First-principles data

ordered Mg0.5Hg0.5O in R-3m, rhombohedral, at a pressure of 12 GPa; MACE-MPA-0 (machine-learned potential); V/N: 12.5 Å^3/atom
Sr2STe in P4/mmm; PET-OMat-S (machine-learned potential); V/N: 33.3 Å^3/atom
half-Heusler TiFeTe; PET-OMAD-S (machine-learned potential); V/N: 16.5 Å^3/atom
Rb3TlCl4 in I4/mmm, -3% biaxial strain in the (100) plane; rev-vdW-DF2; V/N: 33.5 Å^3/atom
CaMg2NP in P4/mmm, tetragonal; PBEsol; V/N: 16.4 Å^3/atom
Ag2HgSnS2Se2 in Fmm2; HSE06; V/N: 26.6 Å^3/atom
La3SbBiAs in C2/c; PET-MAD-S 1.6 (machine-learned potential); V/N: 33.6 Å^3/atom
HfSn3O8 in I-42m, tetragonal; PBEsol; V/N: 11.3 Å^3/atom
AlGaPSb in Cc, monoclinic; LDA; V/N: 23.6 Å^3/atom
In4AsBi3 in P-43m, cubic; OFR2; V/N: 35.1 Å^3/atom
Ni2HfAs2 in P-3m1; PBEsol; V/N: 15.6 Å^3/atom
Ge3C in P6_3mc, hexagonal; LDA; V/N: 16.6 Å^3/atom
Ta2W2Mo in I4mm, tetragonal, under uniaxial strain of +2% in the [100] direction; HSE06; V/N: 16.6 Å^3/atom
Ruddlesden-Popper Sr2TiO4 in I4/mmm, tetragonal; r²SCAN; V/N: 13.6 Å^3/atom [experiment: volume = 13.58 Å³/atom (diffraction)]
K2LiIrBr6 in P-3m1, trigonal; rev-vdW-DF2; V/N: 29.1 Å^3/atom
CdSnSiO5 in C2/c, at 16 GPa; r²SCAN; V/N: 11.0 Å^3/atom